Calculated properties

DFT-r2SCAN predicts that Hg2Ti2O (space group P-3m1) has a density of 10.78 g/cm³, an energy above the convex hull of competing phases of 98 meV/atom, a cohesive energy of 3.72 eV per atom and a Fermi-level density of states of 0.29 per eV per atom. DFT-HSE06 predicts that sillimanite (Al2SiO5) (space group Pnma) has a theoretical bandgap energy of 7.1 eV. When it is measured, the band gap is 9.1 eV (single crystal, XPS valence edge plus core-level electron energy loss onset). r2SCAN+rVV10 gives Sn3Na4GeP4 (space group P3m1) a theoretical minimum direct energy gap of 1.42 eV. DFT-r2SCAN gives Mn5Si (space group C2/m) a theoretical bandgap energy of 0.0 eV. DFT-r2SCAN predicts that an InPd24Cu7S14(001) slab (space group Cm) (remark: on the Pd2InS side of (001), next to Pd) has a dissociation barrier of adsorbed H2 (r2SCAN) of 0.28 eV, a r2SCAN transition-state energy for H2 dissociation of -0.15 eV and a r2SCAN energy of H2 fragments coadsorbed on neighboring sites of -0.44 eV. DFT-HSE06 gives BaMgSiO4 (barium magnesium orthosilicate) (space group P213) a theoretical minimum direct energy gap of 6.06 eV. r2SCAN+rVV10 gives the hydrogen interstitial (H_i) in Ag2SrSi2 (space group I4/mmm) an E_bind (single H interstitial) of -0.39 eV, a volume change on inserting one H atom of 4.9 Å³ and a total magnetic moment of the cell with one extra H atom relative to the pristine cell of 0.00 Bohr magnetons. r2SCAN+rVV10 gives TeO3 (tellurium(VI) oxide) (space group Im-3) an atomic volume of 12 A^3/atom. As measured, TeO3 (R-3c) has a volume of 11.35 Å³/atom (diffraction). the study of a defect (r2SCAN, against HSE06's band edges) gives a nickel substitutional on copper (Ni_Cu) in Al2CuLiS4 (space group Pmn21) a defect formation energy at mid-gap under the most favorable growth conditions of 0.41 eV. DFT-r2SCAN gives ZrSc2S4 (space group I4/mmm) an E_form of -2.0 eV per atom. DFT-r2SCAN gives Ti6BAs2 (space group P-62m) a shear modulus of elasticity of 105 GPa and an elastic modulus of 257 GPa. DFT-r2SCAN predicts that CoRh3 (space group Pm-3m) has a largest atom-resolved magnetic moment of 2.30 Bohr magnetons, a saturation magnetization of 0.83 T, an absolute spin polarisation at the Fermi level of 40 % and a min(E_non-FM) − E_FM of 81 meV per magnetic atom. DFT-r2SCAN gives TcIn22Sc8MgS48 (space group R3) a bulk elastic modulus of 83 GPa. DFT-r2SCAN predicts that InLa3O6 (space group Cmc21) has an E_form of -3.2 eV per atom. DFT-r2SCAN gives ZnTa5 (space group P21/m) an E_form of 0.0 eV per atom. r2SCAN+rVV10 predicts that V2Nb4CrSiO20 (space group P-4) has a density of 4.14 g/cm³, an energy above the convex hull of competing phases of 4 meV/atom and a cohesive energy of 6.33 eV per atom.